Calculated properties

Within r2SCAN+rVV10, OsSrPH (P4/nmm, tetragonal) is found to have a formation enthalpy of -0.77 eV atom⁻¹.
KZnBi (P63/mmc) was studied in r2SCAN+rVV10, where its formation enthalpy equals -0.36 eV atom⁻¹.
Within DFT-r2SCAN, Pt2HgZn (P4/mmm) is found to have a formation enthalpy of -0.33 eV atom⁻¹.
ThBaBr6 (Pmma, orthorhombic) was studied in r2SCAN+rVV10, where its formation enthalpy equals -2.15 eV atom⁻¹.
Within r2SCAN+rVV10, TiInS2 (R-3m, rhombohedral) is found to have a formation enthalpy of -1.20 eV atom⁻¹.
HgZnCl4 (P-42c) was studied in HSE06+D3, where its formation enthalpy equals -1.04 eV atom⁻¹.
Within r2SCAN+rVV10, CdHgPCl (C2/m, monoclinic) is found to have a formation enthalpy of -0.51 eV atom⁻¹.
AcNi2 (I41/amd) was studied in DFT-r2SCAN, where its formation enthalpy equals -0.20 eV atom⁻¹.
KZr2TaS6 (P-31m) was studied in r2SCAN+rVV10, where its formation enthalpy equals -1.62 eV atom⁻¹.
Within HSE06+D3, Ba4SbTe2F7 (R3m, rhombohedral) is found to have a formation enthalpy of -3.22 eV atom⁻¹.
HoFeO3 (holmium orthoferrite) (Pnma, orthorhombic) was studied in DFT-r2SCAN, where its formation enthalpy equals -2.85 eV atom⁻¹. When it is measured, the formation enthalpy is -1364 kJ/mol (298.15 K, solid-state electrochemical cells and DSC).
Within DFT-PBEsol, Zr2NaN3 (Immm, orthorhombic) is found to have a formation enthalpy of -1.44 eV atom⁻¹.
Na2HfF6 (sodium hexafluorohafnate) (P-3m1, trigonal) was studied in DFT-r2SCAN, where its formation enthalpy equals -3.55 eV atom⁻¹.
Ba2LiSbTe (P-6m2, hexagonal) was studied in r2SCAN+rVV10, where its formation enthalpy equals -1.50 eV atom⁻¹.
Tl4Ge3Te5 (P1) was studied in r2SCAN+rVV10, where its formation enthalpy equals -0.14 eV atom⁻¹.
Cu4KP2 (P63/mmc, hexagonal) was studied in r2SCAN+rVV10, where its formation enthalpy equals -0.25 eV atom⁻¹.
Within DFT-HSE06, CuLi2BN2 (I4/mmm, tetragonal) is found to have a formation enthalpy of -0.50 eV atom⁻¹.
Rh5La2B4 (Fmmm, orthorhombic) was studied in DFT-r2SCAN, where its formation enthalpy equals -0.76 eV atom⁻¹.
Ta2O5 (tantalum pentoxide) (Cmmm, orthorhombic) was studied in r2SCAN+rVV10, where its formation enthalpy equals -3.10 eV atom⁻¹. In the lab, Ta2O5 (phase not stated) shows a formation enthalpy of -2099.6 kJ/mol.
Ga2PtRh (P21, monoclinic) was studied in DFT-r2SCAN, where its formation enthalpy equals -0.67 eV atom⁻¹.
cubic lanthanum oxyfluoride (F-43m, cubic) was studied in DFT-r2SCAN, where its formation enthalpy equals -4.11 eV atom⁻¹. Experimentally, LaOF (R-3m) has a formation enthalpy of -1211 kJ/mol (powder, 298 K, oxide melt drop solution calorimetry).
Within DFT-PBEsol, Nb3Li2Si4 (Amm2, orthorhombic) is found to have a formation enthalpy of -0.41 eV atom⁻¹.
Ca2Pb (P63/mmc) was studied in r2SCAN+rVV10, where its formation enthalpy equals -0.70 eV atom⁻¹. In experiments on Ca2Pb (Pnma), the formation enthalpy is -215.6 kJ/mol.
Hf3ThO8 (P1, triclinic) was studied in DFT-r2SCAN, where its formation enthalpy equals -3.83 eV atom⁻¹.